Calculated properties

- Sc2InGa3N6 (Pm), (010) biaxial strain, ε∥ = +1.5%, ε⊥ = 0: GGA-PBEsol calculated band gap Eg 0.19 eV
- BaSrHfSnO6 (F-43m), under uniaxial strain of +1.5% in the [110] direction: GGA-PBEsol total energy per atom referenced to zero strain 2.155 meV/atom, uniaxial stress (tension positive) 3.501 GPa
- cubic CdS (F-43m), under uniaxial strain of -1% in the [111] direction: Stillinger-Weber (force field) total energy per atom referenced to zero strain 0.869 meV/atom, uniaxial stress (tension positive) -1.121 GPa
- Pd4GeSi (P-6m2): AM05 near-Fermi-level density of states (DOS, window half-width ≈ 0.2 eV) 0.513 states/eV per atom
- LiFeO2 (R3m): r2SCAN+rVV10 (remark: not the ground state; doubtful: it includes the strain energy of another functional's geometry) formation energy per atom -1.86 eV atom⁻¹; vs expt.: LiFeO2 (alloy, Fm-3m): formation enthalpy = -750.7 kJ/mol (solution calorimetry)
- BaSrTi2O6 (Fm-3m), under uniaxial strain of -1.5% in the [111] direction: GGA-PBEsol cell volume per atom 12.2 Å³/atom
- CuZnO2 (P3m1), on the lattice of CdZnO2: GGA-PBE (remark: doubtful: a control may not isolate what it is meant to, or may not be quite as described) near-Fermi-level density of states (DOS, window half-width ≈ 0.4 eV) 0.411 states/eV per atom, spin polarization near the Fermi level -18.77 %, maximum site-projected spin moment 0.674 μB
- CoMn3Te4 (C2/m): r²SCAN total magnetic moment per atom 0.34 μB/atom
- V2CoNiSi8 (R3m), under biaxial strain of +2% in the (0001) plane: PET-MAD-S 1.6 (machine-learned potential) total energy per atom referenced to zero strain 8.858 meV/atom, mean biaxial stress (tension positive) 4.887 GPa
- Co3NiFe4 (Im-3m): EAM (force field) lowest Γ-point phonon frequency excluding acoustic modes (imaginary reported as negative) 75.05 cm-1
- Bi2Br3I3, atomically thin sheet: PW91 (remark: doubtful) ionization energy 6.80 eV
- GaB5P6 (Cm): GFN1-xTB (tight binding) calculated band gap Eg 0.59 eV
- ZrSnSe4, atomically thin sheet, using the TiSnSe4 cell parameters: r²SCAN near-Fermi-level density of states (DOS, window half-width ≈ 0.2 eV) 0.159 states/eV per atom
- YbHfWO6 (P4mm): GGA-PBE near-Fermi-level density of states (DOS, window half-width ≈ 0.2 eV) 0.629 states/eV per atom
- SrPt2As2 (P4/nmm), -0.75% uniaxial strain along [100]: PET-MAD-S 1.6 (machine-learned potential) cell volume per atom 20.0 Å³/atom
- TiSn2S3Se3 (P3m1): HSE calculated minimum direct energy gap 1.060 eV